Computed values

HSE06 hybrid DFT run on Li2Be(CO3)2 (P1) finished: average volume per atom = 9.8 Å3/atom
DFT (PBE) run on SnSiS3 (P21/c) finished: volumetric mass density = 3.06 g/cm³, cohesive energy Ec = 3.93 eV per atom
QSGW run on SrBiO2Cl (P21/m) finished: minimum vertical gap Eg,dir in qsGW = 6.97 eV; vs measured: SrBiO2Cl (Cmcm): band gap 3.5 eV (powder)
HSE06 hybrid DFT run on AgBi(SeO4)2 (I-4) finished: calculated E_gap = 3.75 eV
r2SCAN+U run on CoScAc2O6 (Fm-3m) finished: G = 114 GPa, Young's modulus (Y) = 285 GPa
r2SCAN meta-GGA run on AlP2O5N (F222) finished: volumetric mass density = 1.69 g/cm³, energy above the convex hull of competing phases = 112 meV atom⁻¹, cohesive energy Ec = 5.49 eV per atom
r2SCAN+rVV10 run on Sr(OH)2 (P63mc) finished: volumetric mass density = 3.61 g/cm³, energy above the convex hull of competing phases = 123 meV atom⁻¹, cohesive energy Ec = 4.35 eV per atom
HSE06 hybrid DFT run on LuCl3 (R-3c) finished: calculated E_gap = 6.13 eV